Calculated properties

PET-OMAD-S (machine-learned potential) predicts that wurtzite CdSe in P6₃mc, hexagonal (-2.4% (0001) biaxial strain) has a V/N of 27.4 A^3/atom. Experimentally, unstrained CdSe (P63mc) has a volume of 28.05 Å³/atom (diffraction).